Task: estimate the r2SCAN+D4 result for neutral H in an interstitial position in AgSbO$_{3}$ (silver metaantimonate) in No. 12 (supercell of 30 atoms).
Answer: computed largest E$_{g}$ near the Fermi energy 0.452 eV and computed HOMO-LUMO energy gap ΔE$_{HL}$ 0.000 eV
Experimentally, AgSbO3 (R-3) has an optical gap of 2.5 eV (at room temperature, by spectroscopic ellipsometry, on a pressed pellet).

Task: estimate the DFT-r2SCAN result for Hf substituting for Sn in Ruddlesden-Popper Ba2SnO4 in I4/mmm (1 in 5).
Answer: computed largest E$_{g}$ near the Fermi energy 3.736 eV and computed HOMO-LUMO energy gap ΔE$_{HL}$ 3.736 eV

Q: What does LC-ωPBE+SOC give for a neutral S-site vacancy (site 3 of 3) in BaCu$_{2}$GeS$_{3}$Se in No. 1 (supercell of 32 atoms)?
A: The computed largest E$_{g}$ near the Fermi energy is 6.514 eV and the computed HOMO-LUMO energy gap ΔE$_{HL}$ is 6.514 eV.

Q: What does DFT-r2SCAN give for La substituting for Ba in langasite-type Ba$_{3}$Ga$_{3}$Si$_{2}$NbO$_{14}$ (1 of 6 replaced)?
A: The computed largest E$_{g}$ near the Fermi energy is 4.177 eV and the computed HOMO-LUMO energy gap ΔE$_{HL}$ is 0.000 eV.